First-principles data

With DFT-r2SCAN, we obtain for C3Nb4Si MAX phase (-2% uniaxial deformation along [0001]) a volume of 12 Å³/atom.
Calculations on Cd2SeTe (P3m1) with DFT (LDA) yield a formation energy of -0.4 eV/atom.
With rigid-ion Morse (force field), we obtain for Li2Mg2O5Sr2 (P-3m1) (remark: without LO-TO splitting) a highest zone-center phonon frequency of 730 cm-1.
Calculations on AlFe2W (Fm-3m) with DFT-PBE (remark: not the ground state) yield a lattice constant a of 5.851 Å, a density of 10.69 g/cm³ and a mean distance to the nearest neighbour of 2.534 Å.
With DFT-PBEsol, we obtain for ZrTiSi4 (F222) (-0.8% uniaxial strain along [010]) a density of states within about 0.2 eV of the Fermi level of 0.358 states/eV per atom.
Calculations on Ni3Pt (C2/m) (+0.5% uniaxial deformation along [001]) with DFT-PBE yield a lattice constant a of 8.953 Å, a lattice constant b of 5.157 Å, a lattice constant c of 4.490 Å, a density of 12.59 g/cm³, a mean distance to the nearest neighbour of 2.536 Å and a shortest distance from Ni to its first shell of neighbours of 2.527 Å.
Calculations on Ba2ZrTiO6 (Fm-3m) with DFT-PBEsol yield a formation energy of -3.3 eV/atom.
Calculations on AlLa2O6Y (P4/mmm) with MACE-MPA-0 (machine-learned potential) (remark: without LO-TO splitting) yield a highest zone-center phonon frequency of 795 cm-1.
Calculations on an isolated sheet of MoSe8W3 (+3% in-plane biaxial strain) with HSE06@PBE yield an electron affinity of 3.8 eV.
Calculations on silicon nitride (P63/m) (pressure: 15 GPa, input structure: P63/m) with DFT-r2SCAN yield a volume of 10 Å³/atom. In experiments on Si3N4 (P63/m) at ambient pressure, the volume is 10.39 Å³/atom (200 K, diffraction).
With DFT-PBE, we obtain for NbW2 (Fmmm) a density of 15.29 g/cm³, a mean distance to the nearest neighbour of 2.750 Å, a lattice constant a of 3.209 Å, a lattice constant b of 4.551 Å, a lattice constant c of 13.70 Å and a mean distance from the Nb site to its 8 nearest neighbours of 2.802 Å.
With DFT-PBEsol, we obtain for CGe3PbSi3 (R3m) (at 1.5 gigapascals) a volume of 20 Å³/atom.
With DFT (LDA), we obtain for Al2InNP2 (I-4m2) an elastic constant C33 of 115.8 GPa and an elastic constant C44 of 54.40 GPa.
Calculations on GePb3Sn2 (Imm2) ((010) plane strained biaxially by +4.5%, remaining dimensions unchanged) with DFT-PBEsol yield a density of states within about 0.2 eV of the Fermi level of 0.250 states/eV per atom, an energy relative to the unstrained cell of 33.96 meV/atom and a mean in-plane stress, positive in tension of 3.153 GPa.
With DFT-PBE, we obtain for TaNbW2 (F-43m) a volume of 17 Å³/atom.
Calculations on GaMnPt2 (Fm-3m) with DFT (LDA) yield a net magnetic moment of 1.0 μB/atom.
Calculations on Bi4CaMn2Sr (P4mm) (ε = +2.4% along [100], all other strain components zero) with DFT-PBEsol (remark: not the ground state) yield a net magnetic moment of 1.0 μB/atom.
Calculations on anti-CdI2-type dititanium oxide (P-3m1) with DFT (LDA) yield a formation energy of -2.1 eV/atom.
With PBE+D3(BJ), we obtain for MoS2Te2V (P-6m2) (in the WMoS2Te2 lattice) a density of states within about 0.2 eV of the Fermi level of 0.582 states/eV per atom, a spin polarisation near the Fermi level of -40.46 % and a largest spin moment on one atom of 0.590 μB.
Calculations on CuNb (R-3m) with SCAN yield a density of states within about 0.2 eV of the Fermi level of 0.846 states/eV per atom and a mean Fermi velocity of 5.625 10⁵ m/s.
Calculations on Cd5S3Se2 (R3m) with PBE+D4 yield a calculated smallest direct gap of 0.640 eV.
Calculations on C2N2NbTaW2 (Pmm2) ((001) plane strained biaxially by +4.5%) with DFT-r2SCAN yield a density of states within about 0.2 eV of the Fermi level of 0.071 states/eV per atom, an energy relative to the unstrained cell of 104.0 meV/atom and a mean in-plane stress, positive in tension of 32.28 GPa.
Calculations on CdLi3 (Fm-3m) with PBE+D3 yield a density of states within about 0.2 eV of the Fermi level of 0.433 states/eV per atom and a mean Fermi velocity of 8.115 10⁵ m/s.
Calculations on Mg2O7Zn5 (R3m) with AM05 yield a calculated band gap of 1.0 eV.
Calculations on HgPbSSe (P3m1) with PET-MAD-S 1.6 (machine-learned potential) yield a lowest optical phonon at the zone centre (negative if imaginary) of 14.83 cm⁻¹.
With DFT-r2SCAN, we obtain for HfO8TaTi2 (Pmmm) ((001) plane strained biaxially by +0.5%) a calculated band gap of 0.0 eV.
With non-SCC DFTB (tight binding), we obtain for low cristobalite (silica) (-1.5% uniaxial deformation along [001]) (remark: without LO-TO splitting) a highest zone-center phonon frequency of 1173 cm-1. In experiments on unstrained SiO2 (P41212), the highest zone-centre phonon is 1196 cm⁻¹ (powder, infrared spectroscopy).
Calculations on CaClNSr (R3m) ((0001) plane strained biaxially by +1.2%) with DFT-PBE yield a strain normal to the (0001) plane of -0.628 %.
Calculations on GeSi3O8 (C2) (-0.8% biaxial strain in the (001) plane) with WC yield a mean electron effective mass of 0.62 m_e.
Calculations on HfSi4TiV2 (R3m) (in the HfTa2TiSi4 lattice) with DFT-r2SCAN yield a density of states within about 0.2 eV of the Fermi level of 0.715 states/eV per atom.
With r2SCAN0, we obtain for CdO2Zn (Cm) a calculated smallest direct gap of 2.423 eV.
With HSEsol, we obtain for an isolated sheet of Ga2SSe a calculated smallest direct gap of 2.959 eV.